First-principles data

* malayaite (SnCaSiO5): SevenNet-0 (machine-learned potential) volume 12.7 Å³/atom; vs experimental value: volume = 12.17 Å³/atom (diffraction)
* Ti2HfCN2 in I4/mmm: PBEsol formation energy -1.58 eV/atom
* AlH3 in R-3c, (11-20) slab, 9.0 Å film: PBE ionization energy 6.60 eV
* ordered Ge0.25Si0.75O2 in C2, neutral Si monovacancy (site 1 of 2), 24-atom cell: PBEsol net spin moment of the cell 4 μB, largest spin moment on one atom 0.797 μB
* Nb2WCN2 in P3m1, neutral N vacancy (next to 6 Nb), 24-atom cell: PBEsol density of states within about 0.4 eV of the Fermi level 0.317 states/eV per atom
* Mo6PtAl in Pm-3, neutral Pt-on-Al antisite, 32-atom cell: LAK density of states within about 0.4 eV of the Fermi level 0.706 states/eV per atom
* Mg4S2SeTe in P3m1, neutral Te on the Se site, 32-atom cell: HSE06+D3(BJ) calculated widest gap near the Fermi level 2.220 eV, calculated gap between filled and empty levels 2.220 eV
* Cd3F2Cl4 in I4/mmm: optB88-vdW hole mass (harmonic mean over directions) 0.860 m_e
* Ga2AlSbAs2 in Imm2, (010) surface, 8.3 Å film: PBE+D3(BJ) electron affinity 4.01 eV
* BeZnS2 in P3m1, Cl substituting for S (next to 3 Be and 1 Zn), under -3% of biaxial strain in the (0001) plane, 1 in 18: PBEsol (remark: doubtful: it includes the strain energy of another functional's geometry) substitution energy 2.36 eV
* Al6InP5As2 in Imm2: PBEsol lattice constant a 3.948 Å, lattice constant b 3.955 Å, lattice constant c 39.07 Å
* Hf2GeSiO8 in I-4, neutral F at an interstitial site, 24-atom cell: PBEsol net spin moment of the cell 1 μB, largest spin moment on one atom 0.337 μB
* NiPdSi in Amm2, (010) slab, 22.5 Å film: r2SCAN density of states within about 0.2 eV of the Fermi level 0.282 states/eV per atom
* ordered GaP0.5As0.5 in Pm, S substituting for As (site 1 of 3), 1 in 6: PET-MAD-S 1.6+D3(BJ) (machine-learned potential) substitution energy -0.27 eV
* AgHF2 in R-3m: PBEsol lattice constant a 3.716 Å, lattice constant c 13.93 Å
* ordered Cd0.5Hg0.5Te in P3m1, neutral Cd monovacancy, 36-atom cell: r2SCAN mean outward shift of the defect site's first shell of neighbours -0.251 Å, largest shift of a host atom 0.307 Å